Calculated properties

When SiGe [I-4m2, no. 119] is calculated with PBE, the mean atomic volume is 17.3 Å³ per atom. We ran r2SCAN on a 2D form of HfTiS4 and found that its mean distance to the closest neighbouring atom is 2.461 angstrom, its geometric thickness (center to center of the outermost atoms) is 2.867 angstrom, its lattice constant a is 3.547 angstrom, its lattice parameter b is 6.134 angstrom and its average distance from the S site to its 3 nearest neighbors is 2.488 angstrom. In the lab, InN (F-43m) shows a band gap of 0.61 eV (zincblende, direct). We ran HSE06 on indium nitride [F-43m, no. 216] and found that its computed smallest direct gap is 0.189 eV. When KSc2AgO4 [C2/m] is calculated with PBEsol, the mean atomic volume is 13.1 Å³ per atom. As measured, BaMoP2O8 (C2/m) has an ordered moment of 1.42 μB (for Mo, with a calculated covalent form factor, at 1.5 K, by neutron diffraction, on a powder). When BaMoP2O8 [C2/m] is calculated with r2SCAN+rVV10 (remark: doubtful: differences from other cells or methods may come from unequal k-meshes, smearings or other settings), the maximum local spin moment is 1.770 μ_B. When Fe2Co3Pt3 [P-4m2, no. 115] (+1.2% [001] uniaxial strain) is calculated with PBEsol, the average DOS within approximately ±0.2 eV of the Fermi level is 0.841 states/eV per atom, the spin polarization ratio near the Fermi energy is -55.91 % and the maximum local spin moment is 3.020 μ_B. We ran SCAN on Pd4Ni2Ge3 [Amm2, no. 38] and found that its average DOS within approximately ±0.2 eV of the Fermi level is 0.303 states/eV per atom. When NbVN2 [Pmm2, no. 25] (under biaxial strain of +0.8% in the (001) plane) is calculated with WC, the computed E_gap is 0.00 eV. As measured, unstrained PdFe (CuAuI type, P4/mmm) has an ordered moment of 2.85 μB (for Fe). When PdFe [R-3m, no. 166] (same cell size and shape as NiFe) is calculated with PBEsol, the average DOS within approximately ±0.2 eV of the Fermi level is 0.945 states/eV per atom, the average Fermi velocity is 3.913 10⁵ m/s, the spin polarization ratio near the Fermi energy is -5.44 %, the maximum local spin moment is 2.473 μ_B, the free-carrier plasma energy averaged over all directions is 7.497 eV and the ωp (basal plane) is 7.970 eV. We ran PBEsol on γ-Ge3N4 [Fd-3m] (-1.5% biaxial strain in the (001) plane) and found that its E(ε) − E(0) is 5.895 meV atom⁻¹ and its direction-averaged in-plane stress σip (positive for tension) is -6.434 GPa. When Pb2ZrTiO6 [Pmm2] (+2.25% biaxial strain in the (010) plane) is calculated with PBEsol, the lattice constant a is 4.098 angstrom, the lattice parameter b is 7.811 angstrom, the unit-cell parameter c is 4.370 angstrom, the ρ is 7.710 g/cm3, the mean distance to the closest neighbouring atom is 2.030 angstrom and the minimum distance from Pb to its nearest neighbors is 2.449 angstrom. We ran MACE-MPA-0 (machine-learned potential) on AgCuMn2Sb2 [P-4m2, no. 115] and found that its mean atomic volume is 18.7 Å³ per atom. We ran PBEsol on Si3C2Ge [P3m1, no. 156] (under 1.5 GPa) and found that its ρ is 3.907 g/cm3 and its relative change in volume ΔV/V0 is -1.125 %. We ran PBE0 on In3GaPAs3 [Pmm2] (remark: doubtful: the run may have ended in a false, metastable or unconverged electronic or spin state) and found that its computed E_gap is 0.34 eV. We ran PET-OMat-S (machine-learned potential) on NaLaSi4 [Pmmm] (remark: without LO-TO splitting) and found that its highest Γ-point phonon frequency is 447 1/cm. Measurements on YS (Fm-3m) find a volume of 20.65 Å³/atom (diffraction). When rock-salt YS [Fm-3m] is calculated with PBEsol, the mean atomic volume is 20.3 Å³ per atom. In experiments on MgZnO2 (alloy, P63mc), the band gap is 4.5 eV (film). When MgZnO2 [P3m1] is calculated with r2SCAN+D3(BJ), the computed smallest direct gap is 2.336 eV. When YAl3Ga2N6 [P3m1, no. 156] is calculated with PBE, the computed E_gap is 0.67 eV. We ran PBEsol on rock-salt ScN [Fm-3m] (+4.5% biaxial strain in the (001) plane, other dimensions held) and found that its lowest zone-centre optic mode frequency (negative when imaginary) is 151.8 1/cm. When GeSi7 [P-43m, no. 215] is calculated with r2SCAN, the bulk modulus B0 is 94 GPa. When a 2D form of Sb2OTe2 (biaxially strained in plane by -1.5%) is calculated with PBE+D3(BJ), the electron affinity is 3.78 eV. When InAlN2 [R3m, no. 160] (under 1 GPa) is calculated with PBEsol, the lattice constant a is 3.294 angstrom, the unit-cell parameter c is 16.38 angstrom, the ρ is 5.497 g/cm3, the mean distance to the closest neighbouring atom is 1.949 angstrom and the average distance from the Al site to its 4 nearest neighbors is 1.949 angstrom. We ran LDA on Mo4IrPt2Ag [Pmm2, no. 25] (under biaxial strain of +0.75% in the (001) plane) and found that its mean atomic volume is 14.9 Å³ per atom. We ran PBEsol on GeSiO4 [C2/m, no. 12] (under 6 GPa) and found that its mh* (harmonic average over directions) is 1.233 m₀. When Ga4AlP2Bi3 [R3m, no. 160] is calculated with PW91, the mean atomic volume is 28.6 Å³ per atom. Measurements on unstrained GaP (F-43m) find a volume of 20.24 Å³/atom (diffraction). We ran GFN1-xTB (tight binding) on wurtzite GaP [P63mc] (-0.5% biaxial strain in the (0001) plane) and found that its mean atomic volume is 22.4 Å³ per atom. When Zr3Ti3In2C2 [Pmmm, no. 47] is calculated with PBEsol, the average DOS within approximately ±0.2 eV of the Fermi level is 0.748 states/eV per atom. We ran PBEsol on SiGe2N4 [P2_1/m, no. 11] (under biaxial strain of +2% in the (010) plane) and found that its E(ε) − E(0) is 12.72 meV atom⁻¹ and its direction-averaged in-plane stress σip (positive for tension) is 8.704 GPa. When GaAlAs2 [P3m1, no. 156] (same cell size and shape as GaAlP2) is calculated with HSE06@PBE, the computed smallest direct gap is 2.346 eV. When Fe7Co [Im-3m, no. 229] is calculated with MACE-MPA-0 (machine-learned potential), the mean atomic volume is 11.8 Å³ per atom. We ran PET-OMat-S (machine-learned potential) on TiWZrC2 [R3m, no. 160] (remark: without LO-TO splitting) and found that its highest Γ-point phonon frequency is 592 1/cm. We ran PET-MAD-S 1.6 (machine-learned potential) on Sc2CN [P4/mmm, no. 123] and found that its G_Hill is 120.7 GPa, its VRH Young's modulus is 292.6 GPa, its C11 is 302.1 GPa, its C12 is 127.0 GPa, its C13 is 85.89 GPa and its C33 is 322.4 GPa.